Calculated properties

Within GGA-PBE, OsPd2Sc6 [P-62m] is found to have a V/N of 20.6 Å³/atom.

Within r2SCAN+rVV10, Rb(HF)F·H2O [P2_1] is found to have a V/N of 11.5 Å³/atom.

Within r²SCAN, Li2ReO3 [C2/c] is found to have a V/N of 8.4 Å³/atom. In the lab, Li2ReO3 (R3c) shows a volume of 8.79 Å³/atom (diffraction).

Within r²SCAN, Ga2Hf6Ni [P-62m] is found to have a V/N of 19.2 Å³/atom.

RbNbS2 [P63/mmc] was studied in GGA-PBE, where its V/N equals 21.5 Å³/atom.

Within r2SCAN+rVV10, K2P4S11 [P1] is found to have a V/N of 23.8 Å³/atom.

CuFeO3 [Imm2] was studied in r²SCAN, where its V/N equals 11.0 Å³/atom.

Within GGA-PBE, TlCdF3 [Pm-3m] is found to have a V/N of 18.1 Å³/atom.